Computed values

Li2RaPbSe4 [I-42m] by rVV10 => calculated electronic band gap 0.46 eV
hexagonal B$_{8}$V$_{3}$Zr [P6/mmm, hexagonal] by TM => enthalpy of formation -0.86 eV atom⁻¹
hexagonal CuLaO$_{2}$ [P6$_{3}$/mmc, hexagonal] by HSE06 hybrid DFT => calculated electronic band gap 3.89 eV
cubic BeO [Pm$\bar{3}$n, cubic] by evGW0@r2SCAN => calculated electronic band gap 7.98 eV; vs measured: BeO (P63mc): band gap 10.59 eV (ground-state structure, not zinc-blende; at Γ)
monoclinic Ag$_{3}$Br$_{3}$INa [Cm, monoclinic] by r2SCAN meta-GGA => enthalpy of formation -0.80 eV atom⁻¹
cubic GaRhRuSc [F$\bar{4}$3m, cubic] by PET-OMat-S (machine-learned potential) => min. optical phonon freq. at Γ (imag. as negative) 158.6 1/cm
orthorhombic AlAsO$_{4}$ [Cmmm, orthorhombic] by DFT-LDA (remark: without LO-TO splitting) => highest-frequency Γ mode without LO–TO splitting 828 1/cm
orthorhombic Ni$_{2}$SnZr$_{2}$ [Cmmm, orthorhombic] by DFT-LDA => mean density of states in a window of roughly ±0.2 eV centred on E$_{F}$ 0.626 states/eV per atom
monoclinic Mg$_{2}$O$_{4}$Zr [C2/m, monoclinic] by PET-OMAD-S (machine-learned potential) => V/N 12.9 A^3/atom
zinc-blende CdSe [F-43m], +2% biaxial strain in the (110) plane by PET-MAD-S 1.6 (machine-learned potential) => mean κ$_{lat}$ (T = 300 K) 9.377 W/(m K), isotropic average of the lattice thermal conductivity tensor at 300 K in the absence of isotopic disorder 9.628 W/(m K); vs measured: unstrained CdSe (wurtzite, P63mc): thermal conductivity 0.09 W/(cm K) (300 K)
orthorhombic La$_{2}$PtZn [Amm2, orthorhombic] by DFT (PBEsol) => enthalpy of formation -0.67 eV atom⁻¹
trigonal Al$_{2}$As$_{3}$In$_{2}$N [P3m1, trigonal] by r2SCAN meta-GGA => V/N 22.2 A^3/atom
rhombohedral CuEuIrZn [R3m, rhombohedral] by v2-sregTM => magnetization M 1.73 μB per atom
tetragonal Ge$_{2}$Ru$_{5}$Si$_{3}$ [P4/mmm, tetragonal] by MVS => mean density of states in a window of roughly ±0.2 eV centred on E$_{F}$ 0.148 states/eV per atom
TiVSeTe3 [P3m1] by DFT (PBEsol) => mean density of states in a window of roughly ±0.2 eV centred on E$_{F}$ 0.516 states/eV per atom, degree of spin polarisation around E$_{F}$ 3.51 %, maximum local spin moment 1.109 μB
NiCu2In4 [R-3m], +3% biaxial strain in the (0001) plane by DFT (PBEsol) (remark: doubtful) => total energy per atom referenced to zero strain 9.668 meV per atom
orthorhombic Al$_{3}$Bi$_{2}$GaN$_{2}$ [Cmm2, orthorhombic] by HSE06 hybrid DFT => enthalpy of formation -0.23 eV atom⁻¹
Ti3TaAl4 [C2/m] by r2SCAN meta-GGA => intrinsic resistivity at 300 K 20.0 μΩ·cm
monoclinic As$_{5}$Ca$_{4}$Sn$_{3}$ [Cm, monoclinic] by r2SCAN+SOC => mean density of states in a window of roughly ±0.4 eV centred on E$_{F}$ 0.345 states/eV per atom
GaSiO3 [P-31m] by HSE06 hybrid DFT => calculated electronic band gap 5.45 eV
HgMg3Se3Te [P3m1], +2.4% biaxial strain in the (11-20) plane by HSE06 hybrid DFT => strain component in the direction normal to (11$\bar{2}$0) -2.197 %
monoclinic Ba$_{4}$CuNaO$_{6}$ [C2/m, monoclinic] by rev-vdW-DF2 (remark: doubtful: it includes the strain energy of another functional's geometry) => enthalpy of formation -2.27 eV atom⁻¹
Cs2Ba2AsSb [P4mm], at 0.5 GPa by HSE12 => calculated minimum direct energy gap 1.786 eV
AlNbO4 [F-43m] by DFT (PBEsol) => V/N 23.6 A^3/atom
27R-CSi, ε_[0001] = -2%, uniaxial by GFN1-xTB (tight binding) => total energy per atom referenced to zero strain 6.164 meV per atom, σ$_{uniaxial}$ (tensile > 0) -8.780 GPa
cubic Cd$_{4}$SSe$_{3}$ [P$\bar{4}$3m, cubic] by GW (G₀W₀@PBEsol) => calculated electronic band gap 1.32 eV
2H-Ge, +2% axial strain along [1$\bar{1}$00] at fixed cross-section by GFN1-xTB (tight binding) (remark: without LO-TO splitting) => highest-frequency Γ mode without LO–TO splitting 224 1/cm; vs measured: unstrained Ge (4-layer polytype, P63/mmc): highest zone-centre phonon 299 cm⁻¹ (powder, Raman)
orthorhombic Si$_{4}$Sn [Imma, orthorhombic], at the lattice parameters of GeSi$_{4}$ by DFT-LDA => mean density of states in a window of roughly ±0.2 eV centred on E$_{F}$ 0.117 states/eV per atom
tetragonal HfPd$_{4}$TiZr$_{6}$ [I4mm, tetragonal] by PET-OMat-S (machine-learned potential) => bulk modulus 119 GPa
rhombohedral BrCsF$_{2}$ [R$\bar{3}$m, rhombohedral], biaxial ε$_{∥}$ = +1.5%, (0001) plane by r2SCAN meta-GGA => calculated minimum direct energy gap 3.736 eV
orthorhombic LuMoN$_{3}$ [Cmcm, orthorhombic] by r2SCAN meta-GGA => enthalpy of formation -1.09 eV atom⁻¹
cubic BaLaO$_{6}$Sc$_{2}$ [Fm$\bar{3}$m, cubic] by DFT (PBEsol) => V/N 13.6 A^3/atom